Computed values

crystal	space group	system	experiment	method	remark	result
monoclinic BiO₃Sc	Cc	-0.75% uniaxial strain parallel to [001]	-	GGA-PBEsol	-	theoretical band gap 2.56 eV
orthorhombic Ga₂Ir₂NiSiTi₃	Amm2	-	-	SevenNet-l3i5 (machine-learned potential)	-	energy of formation -0.81 eV/atom
orthorhombic germanium(II) sulfide	-	-	smallest direct gap = 1.6 eV (single crystal, room-temperature absorption)	PBEsol0	-	theoretical smallest direct gap 2.400 eV
Bi6Se4S2Te3	P-1	-	-	HSE06+D3	-	volume 30.4 Å³/atom
MoW3S8	Imm2	-1% uniaxial strain along [100]	Mo0.25W0.75S2 (alloy, P63/mmc): optical gap = 1.9 eV (1 layer, reflectance contrast at room temperature)	r2SCAN+rVV10	-	theoretical band gap 1.06 eV
trigonal AlGaInN₃	P3m1	-	-	GGA-PBEsol	-	volume 12.4 Å³/atom
cubic Cu₇Zn	Fm3̄m	-	-	GFN1-xTB (tight binding)	-	shear modulus (Hill average) 9.59 GPa; Young's modulus (Hill average) 27.37 GPa; elastic constant C11 70.40 GPa; elastic constant C12 58.36 GPa; elastic constant C44 13.11 GPa; Poisson's ratio (Hill average) 0.427
yavapaiite-type GeO₈P₂Sr	C2/m	-1.2% biaxial strain parallel to (001)	-	DD-r2SCANH	-	theoretical band gap 8.71 eV
orthorhombic MoNbNiPt	Pmmm	-	-	MS-PBEl	-	theoretical band gap 0.00 eV
orthorhombic Co₂Fe₃Ni₆Pd	Pmm2	-	-	MACE-MPA-0 (machine-learned potential)	-	lowest optical phonon at the zone centre (negative if imaginary) 100.2 cm⁻¹
rhombohedral C₂N₂NbTi₃	R3m	-4.5% uniaxial strain parallel to [112̄0]	-	vdW-DF-cx	-	theoretical band gap 0.00 eV
monoclinic InO₄Ru	P2₁/c	-	-	SOGGA	-	net moment 0.20 μB/atom
orthorhombic Cr₃Fe	Cmcm	-0.8% biaxial strain parallel to (001)	-	r²SCAN	-	theoretical band gap 0.00 eV
Rb4KH5	R-3m	-	-	TPSS	-	theoretical band gap 3.47 eV
triclinic Bi₂Se₉Y₄	P1̄	-	-	r2SCAN+D3(BJ)	doubtful	mean electron mass 0.66 m_e
rhombohedral GaInSb₇Sc₅	R3m	-	-	r²SCAN	-	density 4.304 g/cm³; mean distance to the nearest neighbour 2.806 Å; lattice constant a 4.579 Å; lattice constant c 80.40 Å; mean distance from the Sc site to its 4 nearest neighbours 2.842 Å